Computed values

When CoCuIn in P3m1 (+1% biaxial strain in the (0001) plane) is calculated with MACE-MPA-0 (machine-learned potential), the cell volume per atom is 14.6 Å³/atom.
We ran vdW-DF-cx on NaAu2 in Fd-3m and found that its cell volume per atom is 20.4 Å³/atom. In experiments on it, the volume is 20.16 Å³/atom (diffraction).
When monoclinic Hf2Nb2CN3 in No. 6 (+0.75% (001) biaxial strain) is calculated with PET-OMat-S (machine-learned potential), the cell volume per atom is 11.7 Å³/atom.
When rock-salt CrN in Fm-3m is calculated with r2SCAN (remark: not the ground state; doubtful), the cell volume per atom is 9.2 Å³/atom. Measurements on CrN (Fm-3m) find a volume of 8.92 Å³/atom (diffraction).
We ran LAK on Ge2SeTe in P4/mmm (at 2 GPa) and found that its cell volume per atom is 25.3 Å³/atom.
When orthorhombic Pt3PdSi4 in No. 26 (-1.5% strain applied along the [100] axis) is calculated with SevenNet-l3i5 (machine-learned potential), the cell volume per atom is 15.3 Å³/atom.
When CuAu-ordered GaAlAs2 (+2% strain applied along the [001] axis) is calculated with GFN1-xTB (tight binding), the cell volume per atom is 22.9 Å³/atom.
We ran PET-OMat-S (machine-learned potential) on Zr3TaC4 in Pm-3m and found that its cell volume per atom is 12.5 Å³/atom.
We ran PBEsol on alpha-cristobalite silicon(IV) oxide in No. 92 (under 1.5 GPa) and found that its cell volume per atom is 13.5 Å³/atom. In the lab, SiO2 (P41212) at ambient pressure shows a volume of 14.11 Å³/atom (10 K, diffraction).
When orthorhombic MgGeV2O8 in No. 38 is calculated with PET-OMat-S (machine-learned potential), the cell volume per atom is 11.9 Å³/atom.
We ran PBE on orthorhombic TiGeO4 in No. 65 (under 5 GPa) and found that its cell volume per atom is 10.1 Å³/atom.
When trigonal SbB2N3 in No. 156 is calculated with rev-vdW-DF2, the cell volume per atom is 11.1 Å³/atom.
When trigonal MoSSe in No. 156 is calculated with PBE+D3(BJ), the cell volume per atom is 18.4 Å³/atom.
We ran Stillinger-Weber (force field) on trigonal Cd4SSeTe2 in No. 156 (ordered, space group P3m1, 30% unlike pairs) and found that its cell volume per atom is 29.9 Å³/atom.
When trigonal MgCdZn2O4 in No. 156 (-1% (0001) biaxial strain) is calculated with PET-OMAD-S (machine-learned potential), the cell volume per atom is 12.7 Å³/atom.
We ran CHGNet 0.3.0 (machine-learned potential) on Ba2CoCuO6 in P-3m1 and found that its cell volume per atom is 14.0 Å³/atom.
We ran PBEsol on wurtzite GaSb in P63mc (-2.4% uniaxial strain along [11-20]) and found that its cell volume per atom is 28.2 Å³/atom.
When tetragonal Pb4SnSe5 in No. 139 (+2% (001) biaxial strain) is calculated with LAK, the cell volume per atom is 32.1 Å³/atom.
When CoPt3Ge4 in Pm (+1.5% biaxial strain in the (001) plane) is calculated with PBE, the cell volume per atom is 16.1 Å³/atom.
We ran MEAM (force field) on tetragonal MnFe2Ni3 in No. 123 (-0.8% (001) biaxial strain) and found that its cell volume per atom is 11.4 Å³/atom.
When Al2SeS in P-6m2 is calculated with PBE+D3(BJ), the cell volume per atom is 22.9 Å³/atom.
When orthorhombic Hf2ZrTiO8 in No. 35 is calculated with PBE, the cell volume per atom is 12.3 Å³/atom.
We ran PET-OMat-S (machine-learned potential) on orthorhombic Ru11Rh in No. 38 (-1.2% (010) biaxial strain) and found that its cell volume per atom is 13.6 Å³/atom.
When monoclinic Cd2SnSiN4 in No. 7 is calculated with PBE, the cell volume per atom is 14.0 Å³/atom.